First-principles data

When ScInN2 [P3m1] is calculated with HSE06, the calculated direct band gap is 1.786 eV.
We ran PBEsol on TaAg [Pm-3m] (keeping the TaRu lattice) and found that its R(589 nm) is 61.48 %, its RI at 589 nm is 2.187, its optical constant k at λ = 589 nm is 3.543, its RI at 193 nm is 2.413 and its optical constant k at λ = 193 nm is 2.327.
We ran PBEsol on ScY2Ga2N5 [Imm2] (keeping the ScIn2Ga2N5 lattice) and found that its average nearest-neighbor distance is 2.024 Å and its ⟨d⟩ from the Y site to its 4 NNs is 2.176 Å.
When Pr2Zr2O5S2 [I4/mmm] is calculated with MS-PBEl, the maximum spin magnetic moment on a single atom is 1.901 μ_B.
When HfMoZr4N6 [Pm] (-1.2% uniaxial strain parallel to [001]) is calculated with r²SCAN, the cell length a is 5.579 Å, the b-axis length is 3.225 Å, the c is 7.738 Å, the ρ is 8.629 g/cm^3, the average nearest-neighbor distance is 2.231 Å and the d_min(Zr–first shell) is 2.232 Å.
When POCl3 [Pmn21] is calculated with DD-PBE0, the calculated direct band gap is 9.273 eV.
We ran TASK on Ga2Al2PSb3 [P1] (P1 order with 42% unlike pairs) and found that its effective mass of electrons is 0.18 m₀.
We ran B1WC on Ba2LaNbO6 [C2/m] (+1.5% uniaxial strain along [010]) and found that its calculated direct band gap is 4.588 eV.
When KGaPbS4 [I-4] is calculated with PBEsol+D3(BJ), the lowest Γ-point phonon frequency excluding acoustic modes (imaginary reported as negative) is 58.58 cm^-1.
When MnNiSn4 [P4/mmm] is calculated with PET-OMat-S (machine-learned potential) (remark: not the ground state), the bulk elastic modulus is 47 GPa.
We ran PBEsol on GeSi12C [R3m] (+0.5% isotropic strain within the (0001) plane) and found that its cell volume per atom is 19 Å³ per atom.
When CO2 (carbon dioxide) [P42/mnm] is calculated with vdW-DF3-opt1 (remark: without LO-TO splitting), the highest phonon wavenumber at q = 0 (without LO–TO splitting) is 2324 cm^-1. In experiments on CO2 (alpha-CO2 (cubic), Pa-3), the highest zone-centre phonon is 2344 cm⁻¹ (film, 65 K, infrared transmission spectroscopy).
When AgW3 [Fm-3m] (on the lattice of FeW3) is calculated with AM05, the mean density of states in a window of roughly ±0.2 eV centred on EF is 1.079 states/eV per atom and the Fermi velocity averaged over the Fermi surface is 2.685 10⁵ m/s.
We ran LDA on AlGa [R-3m] (-1.5% biaxial strain in the (0001) plane, other dimensions held) and found that its lowest Γ-point phonon frequency excluding acoustic modes (imaginary reported as negative) is 96.02 cm^-1.
We ran PBEsol on Cu2SiTe3 [Imm2] (at 2 GPa) and found that its mean density of states in a window of roughly ±0.2 eV centred on EF is 0.127 states/eV per atom, its G_VRH is 26.20 GPa, its VRH Young's modulus is 70.03 GPa, its νH is 0.336, its longitudinal sound velocity vl (polycrystalline) is 4.194 km/s and its aggregate shear-wave velocity VS is 2.083 km/s.
When CrFe3PtNi [Pmm2] (at 2.5 GPa) is calculated with PBEsol (remark: doubtful), the mean density of states in a window of roughly ±0.2 eV centred on EF is 0.936 states/eV per atom, the degree of spin polarisation around EF is -16.33 % and the maximum spin magnetic moment on a single atom is 2.587 μ_B.
We ran LDA on WRu [Pm-3m] and found that its net magnetic moment μ is 0.0 μB per atom.
We ran r²SCAN on Sn3Si6C [Imm2] and found that its cell volume per atom is 22 Å³ per atom.
We ran PET-MAD-S 1.6 (machine-learned potential) on Sr2Cd3GaSn4 [P-4m2] and found that its E_f is -0.4 eV atom⁻¹.
We ran PBEsol on TiNiGe half-Heusler and found that its cell volume per atom is 15 Å³ per atom.
We ran LDA (VWN) on Ta2Mn3Al [P4/mmm] (-3.6% biaxial strain in the (110) plane) and found that its mean density of states in a window of roughly ±0.2 eV centred on EF is 0.949 states/eV per atom, its degree of spin polarisation around EF is -53.02 % and its maximum spin magnetic moment on a single atom is 0.678 μ_B.
We ran B3LYP on C9H5N [P-1] (at 2 GPa) and found that its calculated direct band gap is 4.215 eV.
When ZnGa2S2TeSe [P1] (+1.6% uniaxial strain parallel to [001]) is calculated with HSE06, the calculated energy gap is 2.5 eV.
We ran HSE06 on CdB2O4 (cadmium metaborate) [I4/m] (-3.6% uniaxial strain parallel to [001]) and found that its cell length a is 6.050 Å, its c is 3.904 Å, its ρ is 4.602 g/cm^3, its average nearest-neighbor distance is 1.572 Å, its d_min(B–first shell) is 1.463 Å and its distance from B to its farthest first-shell neighbor is 1.463 Å.
We ran HSE06 on LiTaO3 (lithium tantalate) [Pnma] (at 6 GPa) and found that its calculated direct band gap is 4.546 eV. As measured, LiTaO3 (R3c) at ambient pressure has a smallest direct gap of 4.9 eV (298 K).
When SrCaS2O8 [R-3] is calculated with PBEsol (remark: without LO-TO splitting), the highest phonon wavenumber at q = 0 (without LO–TO splitting) is 1129 cm^-1.
We ran SevenNet-0 (machine-learned potential) on Na2AgCuTe2 [P-6m2] and found that its E_f is -0.5 eV atom⁻¹.
We ran r2SCAN+rVV10 on Ge4Sb2S7 [R-3m] (-1% uniaxial strain along [1-100]) and found that its average transverse strain is 0.289 %.
When LiNbFeSn [F-43m] is calculated with PBEsol (remark: without LO-TO splitting), the highest phonon wavenumber at q = 0 (without LO–TO splitting) is 469 cm^-1.
When Sc4Fe3Pd [Cmmm] is calculated with PET-OMat-S (machine-learned potential) (remark: doubtful: it relaxed to a cell whose proportions differ from the given one's by over 8%), the G_VRH is 40.78 GPa, the VRH Young's modulus is 107.2 GPa, the νH is 0.314, the longitudinal sound velocity vl (polycrystalline) is 5.040 km/s, the aggregate shear-wave velocity VS is 2.625 km/s and the θD from the mean sound velocity is 347.7 K.
We ran PBEsol on TiVO4 [I41md] and found that its mean density of states in a window of roughly ±0.4 eV centred on EF is 0.337 states/eV per atom, its degree of spin polarisation around EF is 79.76 % and its maximum spin magnetic moment on a single atom is 0.944 μ_B.
We ran PET-OMat-S (machine-learned potential) on rock-salt gallium nitride [Fm-3m] (-1.5% isotropic strain within the (110) plane) and found that its cell volume per atom is 10 Å³ per atom. In experiments on unstrained GaN (P63mc), the volume is 11.52 Å³/atom (diffraction).